Simulation summary

crystal & space group & case & method & remark & result & observed \\
\hline
ordered In0.5Al0.5N & Pna21, #33 & -1% uniaxial strain along [010] & r²SCAN & - & electron effective mass 0.22 m_e & - \\
ScSb3SeTe5 & - & two-dimensional (2D) nanosheet & PET-OMAD-S (machine-learned potential) & - & lowest optical phonon at the zone centre (negative if imaginary) 42.87 cm⁻¹ & - \\
ordered KTa0.5Nb0.5O3 & P4/mmm, #123 & +2% biaxial strain in the (001) plane & PBEsol & - & lattice constant a 4.067 Å; lattice constant c 7.924 Å; density 5.676 g/cm³; mean distance to the nearest neighbour 2.172 Å; shortest distance from Nb to its first shell of neighbours 1.978 Å; longest distance from Nb to its first shell of neighbours 2.034 Å & - \\
ordered Ge0.375Si0.625 & Amm2, #38 & +4.5% biaxial strain in the (001) plane & r²SCAN & - & lattice constant a 4.081 Å; lattice constant b 8.153 Å; lattice constant c 10.66 Å; density 3.356 g/cm³; mean distance to the nearest neighbour 2.422 Å; shortest distance from Ge to its first shell of neighbours 2.434 Å & - \\
Si5C3Ge2 & Imm2 & +2% uniaxial strain along [001] & GFN1-xTB (tight binding) & doubtful: it relaxed to a cell whose proportions differ from the given one's by over 8% & volume 15.1 Å³/atom & - \\
ordered TiPtSi0.5Ge0.5 & P-4m2, #115 & -3.6% uniaxial strain along [100] & GW (G0W0@PBEsol) & - & calculated smallest direct gap 1.050 eV & - \\
MoReS2Te2 & P3m1 & - & LDA & - & density of states within about 0.4 eV of the Fermi level 0.443 states/eV per atom & - \\
ordered PtGe0.25Si0.75 & Pm, #6 & +0.8% uniaxial strain along [010] & WC & - & density of states within about 0.2 eV of the Fermi level 0.244 states/eV per atom & - \\
rock-salt aluminium arsenide & Fm-3m, #225 & - & LDA+SOC & doubtful: it includes the strain energy of another functional's geometry & formation energy -0.26 eV/atom & AlAs (F-43m): formation enthalpy = -27.8 kcal/mol (298 K) \\
BiSbSe3 & R3m, #160 & - & PBE+D3(BJ) & - & volume 27.1 Å³/atom & - \\
orthorhombic perovskite barium zirconium trisulfide & - & -4.5% biaxial strain in the (010) plane & PBE & - & volume 24.1 Å³/atom & - \\
ordered Cd0.5Hg0.5Se0.5Te0.5 & P3m1, #156 & - & Stillinger-Weber (force field) & - & volume 30.9 Å³/atom & - \\
WRuIr2O8 & Pmmm, #47 & - & TPSS & - & density of states within about 0.4 eV of the Fermi level 0.450 states/eV per atom & - \\
SnGeSi & P-3m1, #164 & -2.25% uniaxial strain along [11-20] & PBEsol & - & lattice constant a 4.151 Å; lattice constant c 10.27 Å; density 4.833 g/cm³; mean distance to the nearest neighbour 2.460 Å; shortest distance from Sn to its first shell of neighbours 2.574 Å; longest distance from Sn to its first shell of neighbours 2.803 Å & - \\
Ru3Ir & Pmm2, #25 & - & SevenNet-0 (machine-learned potential) & - & volume 14.1 Å³/atom & - \\
AlGeSiO6 & P2 & +1.6% biaxial strain in the (001) plane & LDA & - & density of states within about 0.2 eV of the Fermi level 0.735 states/eV per atom; energy relative to the unstrained cell 2.423 meV/atom; mean in-plane stress, positive in tension 1.634 GPa & - \\
MoRhIr2 & P3m1 & - & PBE & - & density of states within about 0.2 eV of the Fermi level 0.910 states/eV per atom; mean Fermi velocity 4.446 10⁵ m/s & - \\
ordered Sn0.5Ge0.5Sb2Te4 & - & two-dimensional (2D) nanosheet, -1.6% uniaxial strain in its plane, at right angles to a shortest lattice vector & HSE06 & doubtful & ionization potential 5.28 eV & - \\
Pb2ZrRuO6 & Amm2, #38 & - & PBEsol & - & volume 13.3 Å³/atom & - \\
Sn3Si2GeO12 & P1, #1 & - & HSE06@PBE & - & calculated smallest direct gap 4.221 eV & - \\
Y2InN3 & Immm, #71 & - & PBE & - & density 6.509 g/cm³; mean distance to the nearest neighbour 2.411 Å; lattice constant a 3.441 Å; lattice constant b 4.882 Å; lattice constant c 10.16 Å; mean distance from the Y site to its 6 nearest neighbours 2.419 Å & - \\
TaSi3C4 & P3m1, #156 & - & r²SCAN+SOC & doubtful: it includes the strain energy of another functional's geometry & formation energy -0.14 eV/atom & - \\
ZrNi2Sb & P63/mmc, #194 & - & LDA & doubtful: it includes the strain energy of another functional's geometry & formation energy -0.65 eV/atom & - \\
ordered Mg0.2Zn0.8O & R3m, #160 & at 20 GPa & PBE & - & hole mass (harmonic mean over directions) 0.611 m_e & - \\
Al2PSb & R3m & - & LDA & - & volume 24.3 Å³/atom & - \\
Al4TeSeO2 & Fmm2, #42 & - & PBEsol & - & volume 22.4 Å³/atom & - \\
CrCuSeTe & P3m1, #156 & +1.6% uniaxial strain along [0001], other dimensions held & MACE-MPA-0 (machine-learned potential) & - & energy relative to the unstrained cell 1.368 meV/atom; uniaxial stress, positive in tension 1.317 GPa & - \\
KLuAlTaO6 & P4mm, #99 & - & PBE & doubtful & electron effective mass 0.42 m_e & - \\
hcp caesium & - & - & PBE & - & volume 117.9 Å³/atom & Cs (Im-3m): volume = 111.66 Å³/atom (78 K, diffraction) \\
VNbSe4 & P-6m2 & - & LDA & doubtful: it includes the strain energy of another functional's geometry & formation energy -0.80 eV/atom & - \\
Mg2SnSe3 & P-3m1 & - & LDA & - & hole mass (harmonic mean over directions) 0.290 m_e & - \\
ordered MgHf0.5Zr0.5O3 & Fm-3m, #225 & - & PBEsol & doubtful & hole mass (harmonic mean over directions) 1.610 m_e & - \\